DFT results

According to PBE, orthorhombic MnRu₃ (Cmmm, no. 65) (in the unit cell of MnFe₃) has a magnetic moment of 0.4 μ_B/atom.
According to PBE, rhombohedral Ni₂PBr (R3m, no. 160) has a magnetic moment of 0.1 μ_B/atom.
According to r²SCAN, CsCl-type GdAg (Pm-3m) has a magnetic moment of 3.8 μ_B/atom.
At the LDA level, orthorhombic La₃TiAl₂O₉ (Cmmm, no. 65) ((001)-plane biaxial strain: +1.6%) shows a magnetic moment of 0.0 μ_B/atom.
Experimentally, Ni (Fm-3m) has a saturation moment per atom of 0.62 μB (experimental value quoted from the CRC Handbook). According to LDA, fcc nickel (initially FCC) has a magnetic moment of 0.7 μ_B/atom.
At the HSE06 level, monoclinic chromium(III) oxide chloride (P2/c, no. 13) shows a magnetic moment of 0.0 μ_B/atom.
Experimentally, HoB2 (P6/mmm) has a net moment of 3 μB/atom (in a field of 5 T, at 2 K, by magnetisation, on a single crystal). At the PBE level, HoB2 (P6/mmm) (-1% biaxial strain in the (0001) plane) shows a magnetic moment of 1.3 μ_B/atom.
According to rSCAN, Au2CoSn (Fm-3m) has a magnetic moment of 0.5 μ_B/atom.
At the LAK level, CaCoSi₂O₆ pyroxene (FM) shows a magnetic moment of 0.3 μ_B/atom.
According to PBE, orthorhombic MnCoPdNi (Pmmm, no. 47) has a magnetic moment of 1.5 μ_B/atom.
At the LDA level, rhombohedral TiAl₃O₆ (R3, no. 146) (in the unit cell of YAl₃O₆) shows a magnetic moment of 0.1 μ_B/atom.
According to r²SCAN, trigonal WVSeTe₃ (P3m1, no. 156) ((0001)-plane biaxial strain: +1.2%) has a magnetic moment of 0.2 μ_B/atom.
Measurements on FeB (Pnma) find a net moment of 0.55 μB/atom (from magnetic isotherms, on a polycrystal). At the PBEsol level, β-iron monoboride (Pnma, no. 62) ((001)-plane biaxial strain: -2.25%) shows a magnetic moment of 0.6 μ_B/atom.
According to AM05, cubic CoNi₃V₈ (Pm3̄m, no. 221) has a magnetic moment of 0.0 μ_B/atom.
According to PBEsol, cubic CoNiCuIn (F4̄3m, no. 216) (in the unit cell of CoNiCuAl) has a magnetic moment of 0.0 μ_B/atom.
According to PBEsol, orthorhombic Fe₄CoPt₂Ni (Amm2, no. 38) (+5.4% [001]/[010] shear strain) has a magnetic moment of 1.7 μ_B/atom.
Measurements on CeAuSb2 (P4/nmm) find a saturation moment per atom of 0.41 μB (single crystal, in a saturating field, along c, saturation magnetization near 7 T along the easy c axis). At the PBE level, CeAuSb2 (P4/nmm) shows a magnetic moment of 0.1 μ_B/atom.
At the PBEsol level, rock-salt neodymium monosulfide ((001)-plane biaxial strain: -1%) shows a magnetic moment of 1.8 μ_B/atom.
At the optB88-vdW level, Co4AlGe3 (R3) shows a magnetic moment of 0.1 μ_B/atom.
At the PBEsol level, rhombohedral BiMn₂SbO₆ (R3, no. 146) (collinear AFM, moments changing sign from one (0001) plane to the next) shows a magnetic moment of 0.2 μ_B/atom.
At the WC level, antiperovskite Co₃InN shows a magnetic moment of 0.5 μ_B/atom.
According to PBE+U, orthorhombic La₃NiPbO₈ (Cmcm, no. 63) has a magnetic moment of 0.2 μ_B/atom.
According to r²SCAN, triclinic CaNiV₃O₁₀ (P1̄, no. 2) has a magnetic moment of 0.2 μ_B/atom.
When Ba3MnNb2O9 (P-3m1) is measured, the saturation moment per atom is 0.3267 μB (polycrystal, in a saturating field, 1.5 K, dc magnetization up to 35 T). At the PBE+U level, Ba3MnNb2O9 (P-3m1) shows a magnetic moment of 0.3 μ_B/atom.
When unstrained Fe0.5Ni0.5 (alloy, Fm-3m) is measured, the saturation moment per atom is 1.65 μB (magnetisation). According to LDA (VWN), tetrataenite (NiFe) (uniaxially strained by +1% along [100]) has a magnetic moment of 1.5 μ_B/atom.
According to RPBE, rhombohedral TiBiAl₂O₆ (R3, no. 146) (+4.5% [112̄0]/[11̄00] shear strain) has a magnetic moment of 0.1 μ_B/atom.
According to PBE, hexagonal TiGa₂ (P6/mmm, no. 191) has a magnetic moment of 0.1 μ_B/atom.
According to r²SCAN, orthorhombic TiV₃O₈ (Immm, no. 71) has a magnetic moment of 0.2 μ_B/atom.
According to LDA, hexagonal YVSe₄ (P6̄m2, no. 187) (in the unit cell of BiVSe₄) has a magnetic moment of 0.2 μ_B/atom.
Experiment gives unstrained Fe0.5Co0.5 (Pm-3m) a saturation moment per atom of 2.42 μB (magnetization). At the PBE level, orthorhombic CoFe (Amm2, no. 38) (uniaxially strained by -0.5% along [001]) shows a magnetic moment of 2.2 μ_B/atom.
At the HSEsol level, tetragonal Y₂TiAlO₆ (P4/mmm, no. 123) shows a magnetic moment of 0.1 μ_B/atom.
At the PW91 level, rutile manganese difluoride (P4₂/mnm, no. 136) ((001)-plane biaxial strain: +2.4%) (remark: not the ground state) shows a magnetic moment of 1.7 μ_B/atom.